Calculated properties

r2SCAN gives Sc4ZrRh5 (P4/mmm) an average volume per atom of 17 A^3/atom.

PBEsol predicts that Fe4Zn3 (I4/mmm) has an average volume per atom of 12 A^3/atom.

r2SCAN gives ReO3-type ScF3 an average volume per atom of 16 A^3/atom. When it is measured, the volume is 16.15 Å³/atom (300 K, diffraction).

PBEsol predicts that CuAuInAlTe4 (C2) has an average volume per atom of 30 A^3/atom.

PET-OMAD-S (machine-learned potential) predicts that Ag4Hg2Sn2Se3STe4 (Cm) has an average volume per atom of 30 A^3/atom.

PBEsol gives VBiO3 (Pnma) an average volume per atom of 12 A^3/atom.

PBEsol gives YCuSi3 (P2/m) an average volume per atom of 17 A^3/atom.

HSE06 gives CsLuTe2 (P6_3/mmc) an average volume per atom of 38 A^3/atom.

PBEsol gives Y3InN (Pm-3m) an average volume per atom of 22 A^3/atom.

Stillinger-Weber (force field) gives ordered CdS0.2Te0.8 (Imm2) an average volume per atom of 32 A^3/atom.

HSE06 predicts that Sn2Ge2RuP4 (P1) has an average volume per atom of 20 A^3/atom.

PBEsol gives Ge3Pb5 (Fmm2) an average volume per atom of 33 A^3/atom.